1. Al1 Lu1 (Pm-3m): HSE06 hybrid DFT stiffness matrix element C44 79.02 GPa, Poisson's ratio from the Hill-averaged bulk and shear moduli 0.242
2. Ag2Hf2NbPO10 (C2): optB88-vdW CBM effective mass 0.52 m0
3. Ni2 Si2 Sr1 (I4/mmm), biaxial ε∥ = -1.2%, (001) plane: HSE06 hybrid DFT wavenumber of the lowest-lying optical phonon at the Brillouin zone centre (negative if imaginary) 107.8 cm⁻¹
4. Mg1 O2 (Pnnm): HSE06 hybrid DFT max. Γ phonon freq. (computed cell) 1000 cm⁻¹
5. Au2 Cu1 Hf1 (P4/mmm), in the TaAu2Cu lattice: r²SCAN+SOC DOS near EF (about ±0.2 eV) 0.503 states/eV per atom
6. Hf1 Mg1 Zn4 (P6/mmm): HSE06 hybrid DFT (remark: doubtful: it includes the strain energy of another functional's geometry) heat of formation -0.20 eV atom⁻¹
7. In2GaAlSb4 (P-4m2): DFT-LDA heat of formation -0.09 eV atom⁻¹
8. Al2 Ga1 N2 P1 (Cm), +2.4% biaxial strain parallel to (100), zero out-of-plane strain: PET-OMat-S (machine-learned potential) energy difference ΔE with respect to the unstrained lattice 14.95 meV/atom, mean in-plane stress (negative in compression) 6.853 GPa
9. Au1 Ga1 La1 Zn2 (Imm2): PBEsol+SOC DOS near EF (about ±0.2 eV) 0.591 states/eV per atom
10. Ba1 In2 Mg1 Pd2 (P-3m1): DFT (PBEsol) cell volume per atom 23.9 A^3/atom
11. Ni3In2Au (P6/mmm): r²SCAN+SOC DOS near EF (about ±0.2 eV) 0.784 states/eV per atom
12. Ba6 S1 Se4 Te1 (C2/m): DFT (PBEsol) heat of formation -2.03 eV atom⁻¹
13. KNaIn2I3Br (Pm): DFT (PBEsol) mh* (harmonic average over directions) 0.812 m0, GH 6.11 GPa, Hill-averaged Young's modulus 16.16 GPa, max. Γ phonon freq. (computed cell) 138.3 cm⁻¹, enthalpy of mixing ΔH_mix from the P2/m end members KNaIn2I4 and KNaIn2Br4 7.464 meV/atom, Poisson's ratio from the Hill-averaged bulk and shear moduli 0.322
14. In7As2Sb5 (R3m): DFT-LDA (remark: doubtful: it includes the strain energy of another functional's geometry) heat of formation -0.11 eV atom⁻¹
15. PtCuTe4 (P2/m): r²SCAN+D3(BJ)-ATM DOS near EF (about ±0.4 eV) 0.484 states/eV per atom
16. GeSiC2 (P-4m2), +2.4% biaxial strain in the (001) plane: GFN1-xTB (tight binding) cell volume per atom 12.1 A^3/atom
17. La1 Ni1 O4 (P-1), uniaxial strain ε = -2% along [001]: PBEsol+SOC DOS near EF (about ±0.2 eV) 0.519 states/eV per atom, max. atomic spin moment ms 0.503 Bohr magnetons, magnitude of the largest atomic orbital magnetic moment 0.070 Bohr magnetons
18. Cu1 Fe1 Hf2 (Fm-3m): HSE06 hybrid DFT total magnetic moment per atom 0.05 μB/atom
19. ordered Ge0.125Si0.875 (P-4m2), biaxial ε∥ = +4.5%, (001) plane: PET-OMat-S (machine-learned potential) cell volume per atom 21.8 A^3/atom
20. Ni2 V1 (Cmcm): DFT (PBEsol) aggregate compressional wave velocity VP 6.474 km s⁻¹, vt (polycrystal) 3.278 km s⁻¹, θD from elastic constants 490.7 K
21. Co3 Fe2 Pd1 (P4mm): r2SCAN meta-GGA cell volume per atom 12.1 A^3/atom
22. monoclinic Ag2CO3, biaxial ε∥ = -1.5%, (010) plane: PET-OMat-S+D3(BJ) (machine-learned potential) wavenumber of the lowest-lying optical phonon at the Brillouin zone centre (negative if imaginary) 21.00 cm⁻¹
23. Ni2 Sb1 Sn1 (P-6m2), biaxial ε∥ = +1.2%, (0001) plane: r2SCAN meta-GGA strain perpendicular to the (0001) plane -1.043 %
24. Ag1 Cu1 F8 Sr2 (Fmmm): HSEsol max. atomic spin moment ms 0.818 Bohr magnetons, enthalpy of mixing ΔH_mix from the I4/mcm end members SrAgF4 and SrCuF4 -53.63 meV/atom
25. TiAu3 (I4/mmm): rMS-RPBEl cell volume per atom 16.7 A^3/atom
26. Al2 In2 N1 P3 (P3m1): DFT-LDA heat of formation -0.35 eV atom⁻¹
27. ZrSe3 (P21/m), -2% uniaxial strain along [010]: GFN1-xTB (tight binding) cell volume per atom 21.8 A^3/atom; vs experimental value: unstrained ZrSe3 (P21/m): volume = 23.74 Å³/atom (diffraction)
28. Al1 Mo4 W3 (Pmmm), in the Ta4W3Al lattice: r2SCAN meta-GGA electron-phonon interaction constant lambda 0.667, mean free path le of conduction electrons at room temperature 3.230 nm
29. Al4 As4 Cd1 S1 (R3m), +1% biaxial strain parallel to (10-10), zero out-of-plane strain: r2SCAN meta-GGA energy difference ΔE with respect to the unstrained lattice 2.519 meV/atom, mean in-plane stress (negative in compression) 1.698 GPa
30. Ca1 Mg1 Te2 (R-3m): DFT (PBEsol) θD from elastic constants 259.0 K
31. Ca2LaS3 (P-3m1): r2SCAN meta-GGA wavenumber of the lowest-lying optical phonon at the Brillouin zone centre (negative if imaginary) 105.3 cm⁻¹
32. Be1 S2 Zn1 (P-4m2): DFT-LDA calculated bandgap energy 2.83 eV